Simulation summary

galena (lead monosulfide) by WC => V/N 25.7 Å^3/atom; vs experiment: volume 26.06 Å³/atom (250 K, diffraction)
AlAu2, (001) slab, thickness ≈ 9 Å, Ga substituted for the outermost Au by PBEsol (remark: doubtful) => work function 4.43 eV
CoTc3 (space group Pm-3m) by PBE => V/N 13.4 Å^3/atom
Ir2Pd3 (001) (space group Immm), 13.6 Å slab by PBE => work function 4.73 eV
Hf2ZrSnTi4O16 (space group C2) by r²SCAN => formation energy from the elements -3.27 eV per atom
ordered Ga0.5Al0.5P (space group P-4m2), neutral P interstitial, 32 atoms per supercell, pure elements as reference by PBEsol => formation enthalpy 3.05 eV
NbSn2S4Se2 (space group Cm), sheet, 2 layers by PBE+D3(BJ) => cleavage energy 0.38 J/m^2
zinc blende Si0.5Ge0.5 by PBE0@PBE => theoretical electronic band gap 1.75 eV; vs experiment: Si0.5Ge0.5 (alloy, amorphous): optical gap 1.43 eV (film, hydrogenated a-Si,Ge:H, about 50 at.% Ge, magnetron sputtered, Tauc plot)